Computed values

formula, space group, system, functional, remark, result, experimental value
S₃Se₃Sn₂Ti, -, "two-dimensional structure, +0.5% uniaxial strain along a shortest lattice vector", DFT-PBEsol, -, strain energy Es 0.132 meV atom⁻¹; uniaxial stress (tension positive) 0.265 N/m, -
MoSSe, P-6m2, +2.4% biaxial strain in the (0001) plane, GFN1-xTB (tight binding), doubtful: it relaxed to a cell whose proportions differ from the given one's by over 8%, calculated band gap 0.3 eV, "MoSSe (P3m1): optical gap = 1.78 eV (film, 1 layer, 0 K, photoluminescence of the neutral exciton)"
Cl₂Li₅PS₄, Amm2, +1% biaxial strain in the (001) plane, PET-OMAD-S (machine-learned potential), -, strain energy Es 0.727 meV atom⁻¹; half-trace of the in-plane stress tensor (compression negative) 0.608 GPa, -
Li₃NbS₄, P-43m, -, DFT (r2SCAN), -, bulk elastic modulus 12 GPa, -
Br₄FLi₅, I4/mmm, -, SevenNet-0 (machine-learned potential), -, volume 20 Å3/atom, -
Co₂MoSi₂Ti, P2₁/m, -, PET-OMat-S (machine-learned potential), -, VRH shear modulus G 110.5 GPa; VRH Young's modulus 281.2 GPa, -
BaPbHf2O6, Pmm2, -, SevenNet-l3i5 (machine-learned potential), without LO-TO splitting, highest optical phonon frequency at Γ 751 cm-1, -
Al₆Ca₄O₁₂S, I-43m, -, DFT-PBE, -, formation energy per atom -3.0 eV per atom, -
InLiO, P4/mmm, -, DFT (r2SCAN), -, volume 13 Å3/atom, -
NNbTa, Cm, -1.6% biaxial strain in the (001) plane, DFT-PBEsol, -, DOS near EF (about ±0.2 eV) 0.359 states/eV per atom; strain energy Es 10.14 meV atom⁻¹; half-trace of the in-plane stress tensor (compression negative) -8.110 GPa, -
BeCdF₄, Cmmm, -, GW (G0W0 from PBE), -, calculated band gap 7.0 eV, -
hcp Ta, P6₃/mmc, -, EAM (force field), doubtful: it relaxed to a cell whose proportions differ from the given one's by over 8%, volume 18 Å3/atom, Ta (P-421m): volume = 18.41 Å³/atom (diffraction)
SiGe, R-3m, +3% biaxial strain in the (10-10) plane, DFT (LDA), -, frequency of the lowest Γ-point optical mode (negative values denote imaginary frequencies) 87.32 cm-1, -
Li3PS4, I-42m, +2% uniaxial strain along [110], DFT-PBEsol, -, frequency of the lowest Γ-point optical mode (negative values denote imaginary frequencies) 90.68 cm-1, -
hcp Au, P63/mmc, -, DFT (r2SCAN), -, volume 18 Å3/atom, volume = 17.77 Å³/atom (diffraction)
CaI₂, -, two-dimensional structure, DFT-PBEsol, -, formation energy per atom -1.8 eV per atom, -
PTa, P-62m, -, PET-MAD-S 1.6 (machine-learned potential), -, VRH shear modulus G 51.27 GPa; VRH Young's modulus 137.4 GPa; C11 180.5 GPa; C12 126.5 GPa; C13 108.9 GPa; C33 240.4 GPa, -
BaO₆SrZr₂, Fm-3m, -, DFT-PBEsol, -, frequency of the lowest Γ-point optical mode (negative values denote imaginary frequencies) -148.3 cm-1; average high-frequency dielectric constant 4.784; orientationally averaged refractive index in the long-wavelength limit 2.187; linear birefringence (e-ray index minus o-ray index) 0.000, -
InO₂S₂Ta, Cmmm, -, LAK, doubtful: it includes the strain energy of another functional's geometry, formation energy per atom -1.7 eV per atom, -
Al₂AsGaSb₂, P3m1, -, DFT (r2SCAN), -, electron effective mass 0.10 m_e, -
C₃N₈Si₃, Pm, -, PET-OMat-S (machine-learned potential), -, volume 8 Å3/atom, -
InO₇Si₂Y, C2, -, GW (G0W0 from PBE), -, calculated band gap 5.9 eV, -
rhombohedral Sb, R-3m, -, DFT (r2SCAN), doubtful, DOS near EF (about ±0.4 eV) 0.139 states/eV per atom, -
AgIn₄, P-6m2, -, DFT (LDA), -, volume 23 Å3/atom, -
Cd₄MgO₅, R3m, -, MACE-MPA-0 (machine-learned potential), -, C44 16.26 GPa; Poisson's ratio (Hill) 0.395; longitudinal sound speed in the polycrystalline material 4.564 km s⁻¹; transverse sound velocity vt of the polycrystalline aggregate 1.902 km s⁻¹; θD from the mean sound velocity 254.0 K, -
Al₃Ba₂Ca₂Fe₂, P6₃/mmc, -, DFT-PBE, -, total magnetic moment per atom 0.0 μB/atom, -
GaO₇ScSi₂, C2, -, SevenNet-l3i5 (machine-learned potential), -, bulk elastic modulus 157 GPa, -
PdFeCo3Ni3, P4mm, -, DFT-PBE, -, total magnetic moment per atom 1.3 μB/atom, -
BaSc2Zr, P-6m2, -, DFT-PBEsol, doubtful, average electron speed at the Fermi level 2.114 10⁵ m/s, -
GaInN₄Y₂, R3m, -, PET-OMat-S+D3(BJ) (machine-learned potential), -, frequency of the lowest Γ-point optical mode (negative values denote imaginary frequencies) -52.08 cm-1, -
SnHfSi2O8, C2, on the lattice of SnGeSi2O8, DFT-PBE, -, electron effective mass 0.73 m_e, -
InN₅Sc₃Y, I4mm, -, PET-OMAD-S (machine-learned potential), without LO-TO splitting, highest optical phonon frequency at Γ 639 cm-1, -